DFT results

At the PBEsol level, hexagonal iron monotelluride (P6₃/mmc, No. 194) (-0.5% uniaxial strain along [0001]) shows a cell volume per atom of 17.3 Å³/atom. Experimentally, unstrained FeTe (P63/mmc) has a volume of 17.67 Å³/atom (diffraction).